First-principles data

compound  space group  system  functional  remark  result  experiment
NbW2MoS8  Pmm2  -  PET-OMat-S (machine-learned potential)  doubtful: it includes the strain energy of another functional's geometry  enthalpy of formation -0.88 eV/atom  -
anti-Ruddlesden-Popper Ca4Sb2O  I4/mmm  +1.6% (001) biaxial strain, out-of-plane dimension fixed  HSE06@PBE  -  calculated direct band gap 2.064 eV  -
trigonal Se6 Sn2 Ta1  P-3m1  under biaxial strain of +2% in the (0001) plane  PBE+D3(BJ)  -  lattice parameter a 3.783 Å; c 17.94 Å; calculated density 6.664 g cm⁻³; mean nearest-neighbour (NN) spacing 2.697 Å; min. Se–1NN distance 2.661 Å; first-shell Se bond distance (max.) 2.716 Å  -
AlB5N6  Cm  +2.4% biaxial strain in the (001) plane  GFN1-xTB (tight binding)  -  E_strain 16.98 meV atom⁻¹; average in-plane stress (tensile positive) 15.97 GPa  -
orthorhombic Ag3 Cu3 Sb1 Sn1  Pmm2  -  DFT (PBEsol)  -  enthalpy of formation 0.07 eV/atom  -
hexagonal As1 Fe2 I1  P-6m2  -  DFT (PBE)  -  density of electronic states g(E) within roughly 0.2 eV on either side of the Fermi level 0.989 states/eV per atom; mean Fermi velocity ⟨vF⟩ 2.153 10⁵ m/s; spin polarization around the Fermi energy -52.85 %; largest on-site spin moment 1.908 Bohr magnetons  -
monoclinic Al1 Ga1 In2 N4  Cm  under biaxial strain of +2% in the (001) plane  DFT (PBE)  -  average volume per atom 13.8 Å^3/atom  -
hexagonal C1 Sn1  P63mc  -  DFT (PBEsol)  -  lattice parameter a 3.551 Å; c 11.61 Å; calculated density 6.846 g cm⁻³; mean nearest-neighbour (NN) spacing 2.175 Å; min. C–1NN distance 2.174 Å; first-shell C bond distance (max.) 2.181 Å  -
orthorhombic N4 Nb1 Ta1 V2  Pmm2  +3% (001) biaxial strain, out-of-plane dimension fixed  DFT (PBE)  -  calculated band gap Eg 0.00 eV  -
beta-Si3N4  P63/m  ε_[11-20] = +3%, uniaxial  DFT (PBE)  -  average volume per atom 10.8 Å^3/atom  unstrained Si3N4 (P63/m): volume = 10.40 Å³/atom (295 K, diffraction)
In2GaAl2Sb5  Imm2  -  DFT (PBEsol)  -  average electron effective mass 0.03 m_e  -
In4TeSe2S  R3m  -  DFT (LDA)  doubtful: it includes the strain energy of another functional's geometry  enthalpy of formation -0.45 eV/atom  -